Simulation summary

eta-Hf3N2, neutral C interstitial defect, supercell size: 35 atoms
functional: DFT (PBE)
electronic density of states near the Fermi level (within about 0.4 eV): 0.318 states/eV per atom

BiSbSe3(100) (Pnma), thickness t = 17.4 Å
functional: WC
electron affinity: 4.3 eV

YScIn2N4 (P4/mmm)
functional: DFT (PBE)
electronic density of states near the Fermi level (within about 0.4 eV): 0.017 states/eV per atom

2H-molybdenum ditelluride, 2D form, 3-layer slab
functional: rev-vdW-DF2
electron affinity: 4.2 eV
experiment: MoTe2 (P63/mmc): electron affinity = 4.14 eV (film, 5.6 nm, UPS valence edge combined with the Tauc gap)

NaBiSe2(11-20) (R3m), thickness t = 7.4 Å
functional: HSE06@PBE
theoretical E_g: 2.2 eV

Ga2SeS (P-3m1)
functional: PBE+D3(BJ)
volume: 23 Å³/atom

SrAl2Si2 (P-3m1), neutral Al interstitial, 30-atom cell, chemical potentials of the pure elements
functional: DFT (PBE)
remark: doubtful: it includes the strain energy of another functional's geometry
formation energy E_f: 1.3 eV

InGaAsSb (P3m1)
functional: PET-OMat-S (machine-learned potential)
volume: 30 Å³/atom

Ti3HfCN3 (R3m), Zr substituting for Hf, 1 in 4
functional: r2SCAN meta-GGA
electronic density of states near the Fermi level (within about 0.4 eV): 0.346 states/eV per atom

rock-salt PbSe (Fm-3m), (001) surface, 9.3 Å film
functional: DFT (PBE)
valence band maximum below the vacuum level: 4.5 eV

geikielite (magnesium titanate)
functional: DFT (PBEsol)
formation energy from the elements: -3.1 eV atom⁻¹
experiment: formation enthalpy = -1571.8 kJ/mol (298 K)

fct iron platinum(110), thickness t = 7.6 Å
functional: EAM (force field)
surface formation energy: 2.7 J/m²